Simulation summary

| Compound | Space group | Case | Theory | Average volume per atom [Å^3/atom] | experiment |
|---|---|---|---|---|---|
| hexagonal Fe₃Sn | - | uniaxially strained by +1% along [11̄00] | r²SCAN+rVV10 | 14.0 | unstrained Fe3Sn (P63/mmc): volume 13.98 Å³/atom (diffraction) |
| rhombohedral Pb₃SnSe₃Te | R3m, rhombohedral | - | HSEsol | 29.0 | - |